Calculated properties

Calculations on B1 TlCl with DFT (PBEsol) yield a calculated density of 6.287 g cm⁻³, a mean nearest-neighbour distance of 3.164 Å, a unit-cell parameter a of 6.328 Å and an avg. NN distance at the Cl site (6 neighbors) of 3.164 Å. Experimentally, it has a density of 6.37 g/cm³ (NaCl structure). Experimentally, TlCl (Fm-3m) has a = 6.3 Å (film).

Calculations on Ti4Pt3NiSi8 (Pm) with optB88-vdW yield a near-Fermi-level density of states (DOS, window half-width ≈ 0.4 eV) of 0.590 states/eV per atom.

Calculations on Mg4As2BrCl (P2/m) with DFT (PBE) (remark: doubtful: the cell's symmetry or starting geometry may have kept it from a lower structure) yield a unit-cell parameter a of 6.827 Å, a b-axis length of 4.049 Å, a lattice parameter c of 6.949 Å, a calculated density of 3.309 g cm⁻³, a mean nearest-neighbour distance of 2.726 Å and a lattice angle β of the conventional cell of 108.8 deg.

With DFT (PBE), we obtain for ordered In0.5Ga0.5N (P3m1) (+1% uniaxial strain along [11-20]) (remark: doubtful: the gap is so narrow that the bands may be crossed or inverted) a calculated lowest direct bandgap of 0.085 eV. In experiments on In0.5Ga0.5N (alloy, wurtzite, P63mc), the band gap is 1.75 eV (film, 295 K, optical absorption).

Calculations on AlGa2ScN4 (P-42m) with DFT (PBEsol) yield a conduction-band effective mass of 0.27 m0.

Calculations on SrMgTe4 (P21/c) with DFT (PBE) yield a lowest zone-center optical phonon frequency (negative if imaginary) of 20.12 1/cm.

Calculations on WCaBa2O6 (I4/m) with DFT (PBEsol) (remark: doubtful) yield a hole effective mass m_h* harmonically averaged over directions of 7.191 m0.

Calculations on ordered Hf0.5Zr0.5S2 (P-4m2) with vdW-DF yield a V/N of 21.6 A^3/atom.

With HSE06@PBE, we obtain for ordered Mg0.2Zn0.8O (Cm) (+2% biaxial strain in the (100) plane) a calculated lowest direct bandgap of 2.661 eV. In experiments on Mg0.2Zn0.8O (alloy, Fm-3m), the smallest direct gap is 4.73 eV (film, abstract says band gap).

Calculations on Al2B2N3P (P3m1) with DFT (PBEsol) yield a hole effective mass m_h* harmonically averaged over directions of 0.380 m0.

Calculations on ordered Ga0.8Al0.2N (I-4) with MACE-MPA-0 (machine-learned potential) yield a VRH shear modulus G of 99.18 GPa, an E_Hill of 245.7 GPa, an elastic stiffness c11 of 263.2 GPa, an elastic stiffness c12 of 86.04 GPa, an elastic stiffness c13 of 121.3 GPa and an elastic stiffness c33 of 225.7 GPa.

Calculations on cubic pyrochlore Y2Ge2O7 with MACE-MPA-0 (machine-learned potential) yield a V/N of 11.5 A^3/atom. As measured, Y2Ge2O7 (P41212) has a volume of 13.02 Å³/atom (diffraction).

Calculations on Al2BiLaO6 (P-3m1) with DFT (PBE) yield a hole effective mass m_h* harmonically averaged over directions of 1.991 m0.

Calculations on ordered Hf0.6Ti0.4N (R-3m) (-1.5% biaxial strain in the (0001) plane) with DFT (PBEsol) yield a V/N of 10.4 A^3/atom.

Calculations on TaOS (Cmmm) (at 8 GPa) with DFT (PBE) yield a calculated band gap E_g of 0.00 eV.

Calculations on α-VAg3O4 with DFT-LDA (remark: doubtful: it includes the strain energy of another functional's geometry) yield a formation energy from the elements of -1.22 eV atom⁻¹.

Calculations on TeCl2 (P42/mnm) with MACE-MPA-0+D3(BJ) (machine-learned potential) yield a V/N of 35.2 A^3/atom.

Calculations on Sn2PbBaO6 (Pmm2) with DFT (PBEsol) yield a formation energy from the elements of -1.88 eV atom⁻¹.

Calculations on CSiO4 (F-43m) with DFT (PBEsol) yield a VRH shear modulus G of 70.81 GPa, an E_Hill of 188.3 GPa, an elastic stiffness c11 of 240.2 GPa, an elastic stiffness c12 of 156.5 GPa and an elastic stiffness c44 of 100.7 GPa.

Calculations on MgTe (F-43m) with PBE+D3(BJ) yield a VRH shear modulus G of 11.59 GPa, an E_Hill of 31.55 GPa, an elastic stiffness c11 of 46.76 GPa, an elastic stiffness c12 of 33.38 GPa and an elastic stiffness c44 of 16.75 GPa.

Calculations on GeBi3SbTe7 (P3m1) (+1.2% uniaxial strain along [11-20]) with rev-vdW-DF2 yield an average lateral strain of -0.388 %.

Calculations on SiGe (R-3m) (+1% uniaxial strain along [11-20]) with GFN1-xTB (tight binding) yield a V/N of 23.1 A^3/atom.

Calculations on Ni2O2Se (I41md) (at 4.5 GPa) with r2SCAN meta-GGA yield a V/N of 11.9 A^3/atom.

Calculations on wurtzite AlP (P63mc) with PET-OMat-S (machine-learned potential) (remark: without LO-TO splitting) yield a top zone-centre optical mode of 428 1/cm.

Calculations on InGaS2 (P3m1) with PBE+D3(BJ) yield a V/N of 23.7 A^3/atom.

Calculations on MoW3 (Fm-3m) (+1% biaxial strain in the (001) plane) with optB88-vdW yield a ΔE vs. the undeformed cell of 5.337 meV/atom and an avg. in-plane stress (+ = tension) of 5.261 GPa.

Calculations on ZnFe2LiAs2 (Pmma) (+2% biaxial strain in the (001) plane, other dimensions held) with DFT (PBEsol) yield a near-Fermi-level density of states (DOS, window half-width ≈ 0.4 eV) of 0.574 states/eV per atom and an avg. in-plane stress (+ = tension) of 4.445 GPa.

Calculations on Zn4S3Se (P3m1) (+2% biaxial strain in the (0001) plane) with PET-OMat-S (machine-learned potential) yield a ΔE vs. the undeformed cell of 6.881 meV/atom and an avg. in-plane stress (+ = tension) of 2.547 GPa.

With PBE0, we obtain for ordered Ge0.75Sn0.25 (P-3m1) (-0.8% biaxial strain in the (0001) plane) (remark: doubtful: the step to a band edge, which was taken from another method's bands, may not hold here) a calculated band gap E_g of 0.30 eV.

Calculations on TaNb3O8 (Pmmm) (+0.5% biaxial strain in the (001) plane) with r2SCAN meta-GGA yield a near-Fermi-level density of states (DOS, window half-width ≈ 0.4 eV) of 0.438 states/eV per atom, a ΔE vs. the undeformed cell of 1.016 meV/atom and an avg. in-plane stress (+ = tension) of 2.912 GPa.

Calculations on AuCoFeCu (Pmm2) (+1.6% biaxial strain in the (001) plane) with DFT (PBE) yield a near-Fermi-level density of states (DOS, window half-width ≈ 0.2 eV) of 0.601 states/eV per atom, a ⟨v_F⟩ of 4.130 10⁵ m/s, a DOS spin polarization near E_F of -44.47 %, a highest spin magnetic moment among all atomic sites of 2.886 Bohr magnetons, a ΔE vs. the undeformed cell of 1.065 meV/atom and an avg. in-plane stress (+ = tension) of 1.275 GPa.

Calculations on ordered Ga0.125Al0.875N (Cm) with DFT (PBEsol) yield a unit-cell parameter a of 20.77 Å, a b-axis length of 3.122 Å, a lattice parameter c of 5.405 Å, a calculated density of 3.638 g cm⁻³, a mean nearest-neighbour distance of 1.894 Å and a lattice angle β of the conventional cell of 105.1 deg.